Simulation summary

[r2SCAN] B1 NaCl: average volume per atom = 22.1 Å³/atom [observed: volume 21.99 Å³/atom (293 K, diffraction)]
[r2SCAN] monoclinic YScTa2O8 (P2, no. 3): average volume per atom = 12.2 Å³/atom
[SevenNet-l3i5 (machine-learned potential)] cubic Y4Ni3PtSb4 (P-43m, no. 215): average volume per atom = 22.1 Å³/atom
[PET-MAD-S 1.6 (machine-learned potential)] monoclinic Ge3Sn2SiN8 (Pm, no. 6): average volume per atom = 13.3 Å³/atom
[r2SCAN+rVV10] In6P3SbAs2 (P31m): average volume per atom = 27.7 Å³/atom
[r2SCAN] bcc V: average volume per atom = 13.3 Å³/atom [observed: volume 13.94 Å³/atom (diffraction)]
[SevenNet-0 (machine-learned potential)] trigonal InGaNAs (P3m1, no. 156): average volume per atom = 19.8 Å³/atom
[PET-MAD-S 1.6 (machine-learned potential)] rhombohedral PtCoOSe (R3m, no. 160): average volume per atom = 13.6 Å³/atom
[GFN1-xTB (tight binding)] monoclinic Sn2SiGe7 (Cm, no. 8): average volume per atom = 25.4 Å³/atom
[MACE-MPA-0+D3(BJ) (machine-learned potential)] rhombohedral Sc2O3 (R-3c, no. 167): average volume per atom = 11.7 Å³/atom [observed: Sc2O3 (Ia-3): volume 11.96 Å³/atom (diffraction)]
[SevenNet-l3i5 (machine-learned potential)] hexagonal Ru3Ga (P63/mmc, no. 194): average volume per atom = 14.1 Å³/atom
[GFN1-xTB (tight binding)] SnGe (P63mc): average volume per atom = 28.3 Å³/atom
[MACE-MPA-0 (machine-learned potential)] tetragonal BaWO4: average volume per atom = 17.6 Å³/atom
[PBE] monoclinic GaAlSb2 (Cm, no. 8): average volume per atom = 23.9 Å³/atom
[r2SCAN] monoclinic Ge2BiSbS5 (Cm, no. 8): average volume per atom = 24.9 Å³/atom
[MACE-MPA-0+D3(BJ) (machine-learned potential)] tetragonal Al2BPAs2 (I-4m2, no. 119): average volume per atom = 18.9 Å³/atom